First-principles data

wolframite-type MgWO4 in P2/c, monoclinic by PBE0 → calculated widest gap near the Fermi level 5.613 eV, calculated gap between filled and empty levels 5.613 eV [experiment: band gap = 4.06 eV (wolframite, direct, optical absorption)]
CsAgPSe3 in P21/c, monoclinic, neutral selenium vacancy defect (site 2 of 3), supercell size: 24 atoms by HLE17 → calculated widest gap near the Fermi level 1.986 eV, calculated gap between filled and empty levels 1.986 eV [experiment: undoped CsAgPSe3 (P21/c): band gap = 2.55 eV (powder, 295 K, diffuse reflectance)]
Ge2Si in C2221 by vdW-DF → calculated widest gap near the Fermi level 0.860 eV, calculated gap between filled and empty levels 0.860 eV
ordered chalcopyrite ZnSnP2, bromine on the phosphorus site, 12.5% Br substitution by DD-r2SCANH → calculated widest gap near the Fermi level 0.782 eV, calculated gap between filled and empty levels 0.782 eV [experiment: ZnSnP2 (chalcopyrite, I-42d): band gap = 1.45 eV (300 K, direct, undoped)]